Computed values

Sr4AlVO8 in C2/m / r²SCAN / theoretical band gap 1.4 eV
PtNi5 in Pmmm / GGA-PBE / a-axis length 2.600 Å / b-axis length 3.536 Å / unit cell dimension c 7.702 Å / ρ 11.46 g/cm^3 / avg. NN distance r_NN 2.474 Å / shortest Pt–neighbor distance in the first coordination shell 2.600 Å
trigonal Mo2 O8 Zr1 in P-3m1, +0.75% isotropic strain within the (0001) plane / PBE+D3(BJ) (remark: doubtful) / unit cell dimension c 5.673 Å / strain along the (0001) plane normal -2.696 %
Ge1 Se1, ultrathin sheet, in-plane strain: +1.6%, biaxial / PW91 / conduction band minimum below the vacuum level 3.6 eV
orthorhombic Ge1 Si1 in Pmma, -2.4% axial strain in the [001] direction / Tersoff (force field) (remark: without LO-TO splitting) / highest optical phonon frequency at Γ 519 cm-1; vs measured: Si0.5Ge0.5 (diamond-type random alloy, Fd-3m): highest zone-centre phonon = 490 cm⁻¹ (film, 300 K, Raman scattering)
trigonal Al2 P1 Sb1 in P3m1 / GGA-PBEsol (remark: doubtful: it includes the strain energy of another functional's geometry) / ΔH_f -0.3 eV per atom
hexagonal Ag1 Nb1 in P6_3/mmc, lattice parameters set to NbCu values / DFT-LDA (remark: doubtful) / electronic density of states near the Fermi level (within about 0.2 eV) 0.609 states/eV per atom
BSb in F-43m / GGA-PBE / atomic volume 18 Å³/atom
orthorhombic Ge2 Ir1 Pt1 in Pmc2_1, -1.2% isotropic strain within the (010) plane / r²SCAN / electronic density of states near the Fermi level (within about 0.2 eV) 0.147 states/eV per atom
rhombohedral Ag1 Al1 Cu2 in R-3m / PET-MAD-S 1.6 (machine-learned potential) / ΔH_f -0.1 eV per atom
rhombohedral Al1 Ga2 In1 O6 in R3, -1% axial strain in the [0001] direction / MACE-MPA-0 (machine-learned potential) / strain energy per atom 0.767 meV per atom / uniaxial tensile stress (negative in compression) -2.390 GPa
orthorhombic Cd1 O2 Zn1 in Pmc2_1, P1 configuration, 67% heteroatomic pairs / r²SCAN / configurational energy relative to the ordered Cm structure containing 58% unlike pairs -19.46 meV per atom
Ti3Ni2Al4 in C222 / SevenNet-l3i5 (machine-learned potential) / softest optical mode frequency at q = 0 (negative if unstable) -99.23 cm-1
monoclinic Co1 Fe4 Pd1 in Pm / PET-OMat-S (machine-learned potential) (remark: without LO-TO splitting) / highest optical phonon frequency at Γ 287 cm-1
orthorhombic As1 Bi1 Hg5 P2 Zn1 in Amm2 / GGA-PBEsol / ρ 9.494 g/cm^3 / a-axis length 7.254 Å / b-axis length 8.148 Å / unit cell dimension c 8.370 Å / avg. 1NN shell distance (Hg site) 2.739 Å
orthorhombic Ag1 Ga1 Mg2 Se4 in Pmn2_1, +3.6% isotropic strain within the (010) plane / HSE06@PBE / theoretical min. direct gap 2.166 eV